Calculated properties

r2SCAN run on Ga37Nb9Ti9Zn17 (Immm, orthorhombic), (010)-oriented surface finished: surface formation energy = 1.3 J m⁻²
r2SCAN run on B2 IrSc (Pm-3m, cubic), elements: metals finished: minimum anti-site pair energy = 4.75 eV
r2SCAN+rVV10 run on N7OSrThY6 (P4/mmm, tetragonal) finished: surface energy of the most stable facet and termination = 0.46 J m⁻²
r2SCAN run on K2Mo9N12 (P-31m, trigonal) finished: theoretical density = 6.91 g/cm^3, E_coh = 5.29 eV/atom, DOS at the Fermi level = 0.191 per eV per atom
r2SCAN run on Be12Mo (I4/mmm, tetragonal), (001)-oriented surface finished: surface formation energy = 2.6 J m⁻²
r2SCAN run on ZrGeSb (P4/nmm), interstitial H finished: interstitial hydrogen binding energy = -0.32 eV, volume occupied by a single inserted H atom = 2.8 Å³, change in total magnetization of the cell upon insertion of one H atom = 0.00 Bohr magnetons
HSE06 run on Al12Ba7O25 (R3m, rhombohedral) finished: theoretical density = 3.38 g/cm^3, signed distance to the hull of all other phases (positive above) = 76 meV/atom
r2SCAN run on CdI2Se3 (P-1, triclinic), (10-1)-oriented surface finished: surface formation energy = 0.0 J m⁻²
PBEsol run on B34BiHgSc7Zr11 (P3m1, trigonal) finished: area-weighted mean surface energy from the Wulff construction = 0.89 J m⁻², surface area fraction of the dominant form on the equilibrium crystal shape = 82 %, flatness of the equilibrium crystal shape = 8.62, elongation of the equilibrium crystal habit = 1
HSE06 run on S4Sc2Sn (Pnma, orthorhombic) finished: calculated direct gap Eg^dir = 2.04 eV, calculated fundamental gap including spin–orbit effects = 2.03 eV
the study of adsorption in HSE06+D4 (starting from r2SCAN's structures) run on delafossite CuO2Rh, (01-12)-oriented surface finished: adsorption energy E_ads of CO calculated using HSE06 with the D4 dispersion correction = -1.89 eV, adsorption energy E_ads of H2O calculated using HSE06 with the D4 dispersion correction = -1.21 eV, E_ads(CO) − E_ads(H2O) (HSE06+D4) = -0.69 eV
r2SCAN run on FePSc (Pnma, orthorhombic) finished: bulk elastic modulus = 133 GPa
r2SCAN run on BaSrTi2O6 (BST50) (P4/mmm, tetragonal), (100)-oriented surface finished: surface formation energy = 1.2 J m⁻²
r2SCAN+rVV10 run on Al3P2Sb (P-42_1m, tetragonal), (110)-oriented surface finished: surface formation energy = 0.9 J m⁻²
r2SCAN run on Ni4ScSi (Cmmm, orthorhombic) finished: G = 86 GPa, Young's modulus = 224 GPa
HSEsol run on As8O35Sr20 (P1, triclinic) finished: volume per atom = 17 Å3/atom
r2SCAN run on Ga2GeO5 (C2/c, monoclinic) finished: E_f = -1.9 eV/atom
r2SCAN+rVV10 run on Br9CaCs3Sn2 (Ima2, orthorhombic), (010)-oriented surface finished: surface formation energy = 0.2 J m⁻²
r2SCAN, against HSE06's band edges run on O8Ta2Zn3 (C2/c, monoclinic), Au in an interstitial position (Au_i) finished: donor depth below Ec = 1.58 eV, depth of the deepest CTL from the closest band edge = 1.58 eV, acceptor ionization energy ΔEA from the valence band edge = 3.87 eV
r2SCAN run on tetragonal barium cyanamide finished: bulk elastic modulus = 63 GPa; vs experiment: bulk modulus 69 GPa (tetragonal, powder, 300 K, high-pressure synchrotron X-ray diffraction in diamond anvil cell)
r2SCAN+rVV10 run on CsFO2Te (P2_1/c, monoclinic) finished: magnetic moment = 0.0 μ_B/atom
r2SCAN+rVV10 run on Al5LiSb4Te2 (C2, monoclinic) finished: G = 25 GPa, Young's modulus = 63 GPa
r2SCAN run on Lu2(CN2)3 (R-3c) finished: calculated band gap = 4.5 eV
r2SCAN run on Cu3LiV3 (Cmmm, orthorhombic), (010)-oriented surface finished: surface formation energy = 1.0 J m⁻²